{"compound": "VGdO4", "space_group": "I4_1/amd, no. 141", "system": "+2% biaxial strain parallel to (110)", "method": "HSE06", "theoretical band gap [eV]": 4.2}
{"compound": "GaSc2N3", "space_group": "P-3m1, no. 164", "system": "-1% biaxial strain parallel to (0001)", "method": "SCAN", "theoretical band gap [eV]": 1.2}
{"compound": "SnO2", "space_group": "P6_3mc, no. 186", "system": "+1.5% biaxial strain parallel to (0001)", "method": "PBE0@PBE", "theoretical band gap [eV]": 3.5, "experiment": "SnO2 (P42/mnm): band gap = 3.6 eV (n-type)"}
{"compound": "cubic SrF2", "space_group": "Fm-3m, no. 225", "system": "under biaxial strain of -2.25% in the (001) plane, other dimensions fixed", "method": "LDA", "theoretical band gap [eV]": 7.2}
{"compound": "ordered In0.75Al0.25N", "space_group": "Pm, no. 6", "method": "HSE06@PBE", "theoretical band gap [eV]": 1.3}
{"compound": "Zn2PI", "space_group": "P3m1, no. 156", "method": "PBE+D3(BJ)", "theoretical band gap [eV]": 0.8}
{"compound": "ordered Ge0.5Si2.5N4", "space_group": "Pm, no. 6", "method": "PBE", "theoretical band gap [eV]": 4.1}
{"compound": "ordered NiGe0.375Si0.625", "space_group": "Pm, no. 6", "method": "PBEsol", "theoretical band gap [eV]": 0.0}
{"compound": "1T-HfSe2", "space_group": "P-3m1, no. 164", "method": "HSE06", "theoretical band gap [eV]": 0.9, "experiment": "band gap = 1.13 eV (CdI2 type, indirect, optical absorption)"}
{"compound": "InSc2YN4", "space_group": "Pmm2, no. 25", "system": "+1% biaxial strain parallel to (001)", "method": "r2SCAN", "theoretical band gap [eV]": 1.2}
{"compound": "Al2PAs", "space_group": "R3m", "system": "-1.2% biaxial strain in the (11-20) plane", "method": "PBEsol", "theoretical band gap [eV]": 1.1}
{"compound": "ordered Ge0.5Si0.5O2", "space_group": "Pmn2_1, no. 31", "system": "+2.4% biaxial strain parallel to (001)", "method": "HSE06@PBE", "theoretical band gap [eV]": 4.4}
{"compound": "ordered Sc0.125Al0.875N", "space_group": "Cm, no. 8", "method": "r2SCAN", "theoretical band gap [eV]": 4.6}
{"compound": "As2Te2S", "space_group": "R3m, no. 160", "method": "GW (G0W0@PBE)", "theoretical band gap [eV]": 0.4}
{"compound": "Hg2AsF", "space_group": "P-6m2, no. 187", "system": "+1.5% biaxial strain parallel to (0001)", "method": "PBE+D3(BJ)", "theoretical band gap [eV]": 0.0}
{"compound": "SnSSe", "space_group": "C2/m, no. 12", "method": "HSE06", "theoretical band gap [eV]": 1.4, "experiment": "SnSSe (alloy, P-3m1): band gap = 1.59 eV (nanostructure, diffuse reflectance)"}
{"compound": "AlB3N4", "space_group": "C2/m", "method": "vdW-DF2", "theoretical band gap [eV]": 3.1}
{"compound": "rock-salt LaO", "space_group": "Fm-3m", "method": "PW91", "theoretical band gap [eV]": 0.0, "experiment": "band gap = 0 eV (NaCl type, metallic, no gap)"}
{"compound": "ordered Cd0.5Mg0.5S", "space_group": "P3m1, no. 156", "method": "B3LYP", "theoretical band gap [eV]": 3.3}
{"compound": "AlInZn2O5", "space_group": "P6_3/mmc, no. 194", "system": "+1% biaxial strain parallel to (0001)", "method": "HSE06@PBE", "theoretical band gap [eV]": 3.4}
{"compound": "SnCuAg2", "space_group": "P3m1, no. 156", "system": "at 2.5 GPa", "method": "PBE", "theoretical band gap [eV]": 0.0}
{"compound": "NiLiO6Cl", "space_group": "P312, no. 149", "method": "PBEsol", "theoretical band gap [eV]": 1.1}
{"compound": "B2AsSb", "space_group": "P3m1", "method": "PBEsol", "theoretical band gap [eV]": 0.5}
{"compound": "B2 AgMg", "space_group": "Pm-3m, no. 221", "system": "at 12 GPa", "method": "PBEsol", "theoretical band gap [eV]": 0.0, "experiment": "AgMg (Pm-3m) at ambient pressure: band gap = 0 eV (metallic, no gap)"}
{"compound": "ordered WS0.25Se1.75", "space_group": "Cm, no. 8", "method": "PBE0@PBE", "theoretical band gap [eV]": 1.9}
{"compound": "TaVO4", "space_group": "Cmc2_1, no. 36", "method": "PBE", "theoretical band gap [eV]": 0.4}
{"compound": "HfSi6C7", "space_group": "R3m", "method": "B3LYP", "theoretical band gap [eV]": 2.2}
{"compound": "ordered InTe0.5Se0.5", "system": "sheet, biaxial strain ε∥ = -1%", "method": "HSE06", "theoretical band gap [eV]": 2.1}
{"compound": "ZnHgCdSe3", "space_group": "Cm, no. 8", "system": "constrained to the CdHgZnS3 lattice", "method": "HSE06@PBE", "theoretical band gap [eV]": 1.3}
{"compound": "KLiNb2O6", "space_group": "R3", "method": "vdW-DF-C09", "theoretical band gap [eV]": 2.5}
{"compound": "ordered Ta0.5Nb0.5C", "space_group": "R-3m, no. 166", "system": "+1.2% biaxial strain parallel to (0001)", "method": "PBEsol", "theoretical band gap [eV]": 0.0}
{"compound": "AlCu2Ni", "space_group": "F-43m, no. 216", "system": "at 6 GPa", "method": "WC", "theoretical band gap [eV]": 0.0}